Calculated properties

AlHKSb (No. 160), +2% (0001) biaxial strain, out-of-plane dimension fixed
functional: HSE06
calculated VBM–CBM gap: 2.4 eV

As3B3BiGa (No. 156)
functional: PBEsol
remark: without LO-TO splitting
ω_max(Γ): 652 cm⁻¹

In2NOTi6 (No. 225)
functional: HSEsol
maximum spin magnetic moment on a single atom: 0.766 μB

GeS2 (No. 137), strained +3.6% in shear between [100] and [001]
functional: r²SCAN+rVV10
calculated E_g (direct): 1.738 eV

Li3SbSe4 (I-42m)
functional: PBEsol
total (electronic + ionic) dielectric constant: 8

C3Nb2V (No. 123)
functional: PET-OMat-S (machine-learned potential)
formation enthalpy: -0.5 eV per atom

GeBiTe3 (R-3), +4.5% uniaxial strain along [1-100]
functional: HSE06+D3(BJ)
lowest zone-center optical phonon frequency (negative if imaginary): 32.59 cm⁻¹

KPH2 (Imm2)
functional: r2SCAN
remark: without LO-TO splitting
ω_max(Γ): 2348 cm⁻¹

BiO2Rb (No. 15)
functional: r2SCAN
mean nearest-neighbour (NN) distance of bismuth for a coordination number of 4: 2.207 Å

TaWMoN3 (R3)
functional: HSE06
calculated VBM–CBM gap: 0.0 eV

SSe3Te2Ti3 (No. 156)
functional: rVV10
lowest zone-center optical phonon frequency (negative if imaginary): 18.66 cm⁻¹

AgAuC2N2S2 (No. 31)
functional: PBEsol
hole effective mass (harmonic mean over directions): 0.530 mₑ
highest Gamma-point phonon wavenumber of the calculated cell: 2149 cm⁻¹

AsIn4P3 (No. 166)
functional: HSE06
formation enthalpy: 0.0 eV per atom

C2SiTi2V (No. 156)
functional: PET-MAD-S 1.6 (machine-learned potential)
remark: without LO-TO splitting
ω_max(Γ): 646 cm⁻¹

Al5P2As3 (R3m)
functional: PBEsol
mean long-wavelength refractive index: 3.000
Δn (n_e − n_o): 0.000

YFCl2 (P63/mmc), on the lattice of YFBr2
functional: HSE06+D3
remark: without LO-TO splitting
ω_max(Γ): 358 cm⁻¹

AsCaClMg (No. 166)
functional: rVV10
volume per atom: 25 Å^3/atom

As2Au2Sr (No. 139)
functional: BLYP
DOS within ~0.2 eV of E_F: 0.401 states/eV per atom

InIrZnZr (No. 216), +2% [110] uniaxial strain
functional: r2SCAN
calculated VBM–CBM gap: 0.0 eV

CuMg3Zn2 (No. 38), lattice parameters set to AgMg3Zn2 values
functional: r2SCAN
lowest zone-center optical phonon frequency (negative if imaginary): 71.85 cm⁻¹

SnPb2SiO8 (Immm)
functional: r2SCAN
mass per unit volume: 7.986 g/cm³
average distance from each atom to its closest neighbor: 1.918 Å
unit cell dimension a: 6.304 Å
b lattice parameter: 6.734 Å
unit cell dimension c: 6.752 Å
average distance from the Pb site to its 6 nearest neighbors: 2.155 Å

CaSr2 (No. 166)
functional: HISS
volume per atom: 54 Å^3/atom

GeO6Sr2Ti (No. 225)
functional: PET-OMat-S (machine-learned potential)
B_0: 168 GPa

MoSi2 (No. 63)
functional: r²SCAN+rVV10
volume per atom: 13 Å^3/atom
experiment: MoSi2 (I4/mmm): volume 13.42 Å³/atom (diffraction)

CGa4N2O (No. 121), lattice parameters set to Al4CN2O values
functional: HSE06
calculated E_g (direct): 3.432 eV

AuNRhSr2 (No. 123)
functional: PBEsol
B_0: 77 GPa

BaF6Sn (No. 225)
functional: PBEsol
lowest zone-center optical phonon frequency (negative if imaginary): 13.29 cm⁻¹
average high-frequency dielectric constant: 1.889
mean long-wavelength refractive index: 1.375
Δn (n_e − n_o): 0.000

TiNbGaAl (Pmmm), -2% biaxial strain in the (100) plane
functional: HSE06
Fermi-surface average of v_F: 6.658 10⁵ m/s
E(ε) − E(0): 7.500 meV atom⁻¹
average in-plane stress (tensile positive): -3.734 GPa

AgGa2W (No. 123)
functional: LDA
DOS within ~0.2 eV of E_F: 0.399 states/eV per atom

BaIr2Ni (R-3m)
functional: MACE-MPA-0 (machine-learned potential)
formation enthalpy: -0.1 eV per atom

TaRu2 (P-6m2)
functional: PET-OMAD-S (machine-learned potential)
volume per atom: 15 Å^3/atom

ReSSe (P-3m1)
functional: OFR2
remark: doubtful: it includes the strain energy of another functional's geometry
formation enthalpy: -0.2 eV per atom